DFT results

scheelite-type YAsO4 in I41/a by PET-OMAD-S (machine-learned potential) (remark: without LO-TO splitting) → highest phonon wavenumber at q = 0 (without LO–TO splitting) 787 cm-1; vs expt.: YAsO4 (I41/amd): highest zone-centre phonon 888 cm⁻¹ (powder, Raman)
ordered Si₀.₅Ge₀.₅O₂ in P1, ordered P1 structure with 50% unlike-atom pairs by PBEsol → average volume per atom 16 Å³ per atom